DFT results

Crystal & Symmetry & Case & Method & Volume [Å^3/atom] & experiment \\
\hline
InGeTe₃ & P-31m, #162 & - & rev-vdW-DF2 & 31.9 & - \\
Bi₂Sb₂S₃ & R-3m, #166 & - & vdW-DF3-opt2 & 27.3 & - \\
Nb10Ge6B & P-31m & - & r²SCAN & 16.1 & - \\
BaSb₂F₁₂ & P-1, #2 & - & r2SCAN+rVV10 & 13.9 & - \\
La₂Pd₃Cd & Pnma, #62 & - & r²SCAN & 22.6 & - \\
Ag₃SeF₂ & P2₁/c, #14 & - & r2SCAN+rVV10 & 16.3 & - \\
Cs3Pt2Hg7 & I4/mmm & - & r2SCAN+rVV10 & 34.6 & - \\
WGa₃₁Sb₂₄As₈ & Cm, #8 & - & r2SCAN+rVV10 & 26.9 & - \\
Cu₂CdSiSe₃S & Pmn2₁, #31 & - & r²SCAN & 21.5 & - \\
ordered Sr₂Sn₀.₁₂₅Ge₀.₈₇₅O₄ & P1, #1 & - & r2SCANh & 15.0 & - \\
FeCo6 & R-3 & - & r²SCAN & 10.9 & - \\
ordered In₀.₅Al₀.₅N & Pna2₁, #33 & - & r²SCAN & 12.7 & - \\
NbNi4 & I4/m & - & r²SCAN & 11.8 & - \\
KTaO3 & Pm-3m & - & HSEsol & 12.4 & volume = 12.69 Å³/atom (298 K, diffraction) \\
Sc2RuRh & Fm-3m & - & r2SCAN+rVV10 & 16.2 & - \\
LaCu2Bi2 & Cmcm & no spin & r2SCAN+rVV10 & 23.4 & - \\